{"compound": "ordered Ge1.5Si1.5N4", "space_group": "P31c, #159", "method": "PBE0@PBE", "calculated min. direct gap [eV]": 5.938}
{"compound": "cubic calcium titanate", "space_group": "Pm-3m, #221", "method": "r²SCANh", "calculated min. direct gap [eV]": 3.669, "measured": "CaTiO3 (orthorhombic perovskite, Pnma): smallest direct gap 3.5 eV (Gamma-Gamma, approximate)"}
{"compound": "CdZnSe2", "space_group": "P3m1", "method": "PBE", "calculated min. direct gap [eV]": 0.785, "measured": "CdZnSe2 (alloy, F-43m): band gap 2.1 eV (experimental value quoted from Adachi's 2009 compilation)"}
{"compound": "Cd3STe2", "space_group": "I-4m2, #119", "system": "+1% biaxial strain in the (100) plane", "method": "HSE06", "calculated min. direct gap [eV]": 1.257}
{"compound": "ordered MgSn0.5Ge0.5N2", "space_group": "Pc, #7", "system": "+2% uniaxial strain along [001]", "method": "GLLB-SC", "calculated min. direct gap [eV]": 3.380}
{"compound": "cubic cesium antimonide", "space_group": "Fm-3m, #225", "system": "+2.4% uniaxial strain along [110]", "method": "HSE06@PBE", "calculated min. direct gap [eV]": 1.778, "measured": "unstrained Cs3Sb (alloy, Fd-3m): band gap 1.6 eV (300 K)"}
{"compound": "cadmium chloride", "space_group": "R-3m, #166", "system": "+1.5% uniaxial strain along [1-100], other dimensions held", "method": "rev-vdW-DF2", "calculated min. direct gap [eV]": 3.387, "measured": "unstrained CdCl2 (R-3m): band gap 6.4 eV (single crystal, near-normal-incidence reflectance)"}
{"compound": "ordered Ba0.5Sr0.5TiO3", "space_group": "Cm, #8", "method": "HSE06", "calculated min. direct gap [eV]": 4.106, "measured": "Ba0.5Sr0.5TiO3 (alloy, Pm-3m): smallest direct gap 3.96 eV (film, optical transmittance)"}
{"compound": "ordered WS0.75Se1.25", "space_group": "Cm, #8", "method": "HSE06@PBE", "calculated min. direct gap [eV]": 1.711}
{"compound": "ordered GaP0.125As0.875", "space_group": "Pm, #6", "method": "HSE06", "calculated min. direct gap [eV]": 1.191}
{"compound": "Sr2HfPbO6", "space_group": "Fm-3m, #225", "system": "on the lattice of Sr2HfFeO6", "method": "PBE", "calculated min. direct gap [eV]": 5.248}
{"compound": "CuAu-ordered GaP0.5As0.5", "space_group": "P-4m2, #115", "method": "r2SCAN", "calculated min. direct gap [eV]": 1.548, "measured": "GaP0.5As0.5 (alloy, F-43m): smallest direct gap 2.04 eV (polycrystal, 1e+17 carriers per cm³, 300 K, electroreflectance)"}
{"compound": "In2AlAs3", "space_group": "Imm2, #44", "system": "on the lattice of In2AlP3", "method": "r2SCAN", "calculated min. direct gap [eV]": 1.466}
{"compound": "Pb3SnS4", "space_group": "P4/mmm, #123", "method": "PBE0", "calculated min. direct gap [eV]": 0.476}
{"compound": "PbSi4C5", "space_group": "R3m, #160", "system": "+1.2% biaxial strain in the (0001) plane", "method": "GFN1-xTB (tight binding)", "calculated min. direct gap [eV]": 2.420}
{"compound": "WTe2", "system": "sheet, -0.8% biaxial strain in its plane", "method": "PBE", "calculated min. direct gap [eV]": 1.171}
{"compound": "K2SbNbO6", "space_group": "Fm-3m, #225", "method": "GW (G₀W₀@PBEsol)", "calculated min. direct gap [eV]": 3.604}
{"compound": "alpha-quartz GeO2", "space_group": "P3121", "method": "PBEsol0", "calculated min. direct gap [eV]": 6.064, "measured": "band gap 6.6 eV (hexagonal, quartz type)"}
{"compound": "zinc selenide", "space_group": "P63mc, #186", "system": "on the lattice of ZnS", "method": "HSE06+D3(BJ)-ATM", "calculated min. direct gap [eV]": 3.009, "measured": "unstrained ZnSe (sphalerite, F-43m): band gap 2.58 eV (at Γ)"}
{"compound": "cubic sodium magnesium fluoride", "method": "HSE06@PBE", "calculated min. direct gap [eV]": 8.782}
{"compound": "ordered K1.5Na0.5CrO4", "space_group": "P-3m1, #164", "method": "r2SCAN", "calculated min. direct gap [eV]": 3.103}
{"compound": "ordered Sc0.8In0.2N", "space_group": "R-3m, #166", "system": "+1.6% biaxial strain in the (0001) plane", "method": "PBE", "calculated min. direct gap [eV]": 1.526}
{"compound": "Al2NP", "space_group": "R3m, #160", "system": "-0.5% uniaxial strain along [1-100]", "method": "mBJ", "calculated min. direct gap [eV]": 0.338}
{"compound": "Cd3SeTe2", "space_group": "P3m1, #156", "system": "+1% uniaxial strain along [1-100], other dimensions held", "method": "PBE0@PBE", "calculated min. direct gap [eV]": 1.566}